{"compound": "monoclinic Hf₂MnS₄", "space_group": "C2/m", "method": "HSE06", "largest spin moment on one atom [μB]": 4.290}
{"compound": "melilite-type Sr₂MnGe₂OS₆", "system": "FM", "method": "HSE06", "largest spin moment on one atom [μB]": 4.428}
{"compound": "cubic CrPt₇", "space_group": "Fm3̄m", "method": "r²SCAN", "largest spin moment on one atom [μB]": 3.463, "Poisson's ratio (Hill average)": 0.374, "longitudinal speed of sound in a polycrystal [km/s]": 4.230, "transverse speed of sound in a polycrystal [km/s]": 1.900, "elastic Debye temperature [K]": 257.9}
{"compound": "Cs3RbRhO4", "space_group": "Cm", "system": "+5.4% shear strain between [010] and [100]", "method": "M08-HX", "largest spin moment on one atom [μB]": 1.929}
{"compound": "MnO", "space_group": "Cm", "system": "at 2 GPa", "method": "r²SCAN", "largest spin moment on one atom [μB]": 4.321, "lab value": "MnO (Fm-3m) at ambient pressure: ordered moment 5 μB (for Mn, neutron diffraction)"}
{"compound": "Ni2SiO4", "space_group": "Fd-3m", "method": "PBEsol+U+SOC", "largest spin moment on one atom [μB]": 1.782, "largest orbital moment on one atom, in size [μB]": 0.198, "lab value": "Ni2SiO4 (Pnma): ordered moment 2.08 μB (for Ni, the larger of two sites' moments, at 2 K, by neutron diffraction, on a powder)"}
{"compound": "SrNiFeF7", "space_group": "C2", "method": "r²SCAN", "largest spin moment on one atom [μB]": 4.260}
{"compound": "monoclinic MnPdO₄", "space_group": "P2₁/c", "method": "SOGGA11", "largest spin moment on one atom [μB]": 2.425}
{"compound": "tetragonal Sr₂CuFeO₃Se", "space_group": "P4/nmm", "method": "HSE03", "largest spin moment on one atom [μB]": 4.148, "lab value": "ordered moment 4.07 μB (for Fe, 1.5 K, neutron powder diffraction)"}
{"compound": "rhombohedral PbFeC₂O₆", "space_group": "R3̄m", "method": "LAK", "largest spin moment on one atom [μB]": 3.690}
{"compound": "rhombohedral K₂MnGeF₆", "space_group": "R3̄", "system": "-2% (0001) biaxial strain", "method": "PBEsol+U+SOC", "largest spin moment on one atom [μB]": 4.690, "largest orbital moment on one atom, in size [μB]": 0.002}
{"compound": "monoclinic OsS₂Cl₁₂", "space_group": "C2/m", "method": "r²SCAN+rVV10", "largest spin moment on one atom [μB]": 1.531}
{"compound": "cubic Mn₃B₇O₁₃Br", "system": "parallel (FM) spin order", "method": "LDA", "largest spin moment on one atom [μB]": 4.570}
{"compound": "orthorhombic copper difluoride", "space_group": "Cmce", "method": "LDA", "remark": "not the ground state", "largest spin moment on one atom [μB]": 0.430, "lab value": "CuF2 (P21/c): ordered moment 0.75 μB (for Cu, at 1.9 K, by neutron diffraction, on a powder)"}
{"compound": "double perovskite Ba2NiMoO6", "space_group": "Fm-3m", "method": "sX-LDA", "largest spin moment on one atom [μB]": 1.838, "median energy of the optical transitions [eV]": 8.092, "lab value": "ordered moment 2.04 μB (for Ni, neutron powder diffraction)"}
{"compound": "trigonal Sr₃NiAs₂O₉", "space_group": "P3̄m1", "system": "in the unit cell of Sr₃NiSb₂O₉", "method": "HSE06", "largest spin moment on one atom [μB]": 1.777}